- α-GeTe in #160: HSE03 theoretical band gap 0.53 eV; vs experiment: optical gap 0.8 eV (crystalline, approximate absorption edge, probably Burstein-shifted above the true gap)
- GaAs, +2% isotropic strain within the (110) plane: GGA-PBE (remark: doubtful: the gap is so narrow that the bands may be crossed or inverted) theoretical band gap 0.12 eV; vs experiment: unstrained GaAs (ZnS type, F-43m): band gap 1.35 eV (298 K)
- NaLiAl2Se4 in #20: HSE06@PBE theoretical band gap 3.55 eV
- InGa3O6 in R3: HSE06@PBE theoretical band gap 3.39 eV; vs experiment: In0.5Ga1.5O3 (alloy, monoclinic beta-Ga2O3 type (dominant), C2/m): band gap 4.55 eV (film)
- SrBaMn2O5 in #47: GGA-PBE theoretical band gap 0.00 eV
- In6WO12 in #148, uniaxial strain ε = +0.5% along [1-100]: PW91 theoretical band gap 1.93 eV
- MgZnSnO4 in #74, +3% isotropic strain within the (001) plane: mBJ theoretical band gap 3.17 eV
- SnSi5 in #157: GW (G₀W₀@PBE) theoretical band gap 0.68 eV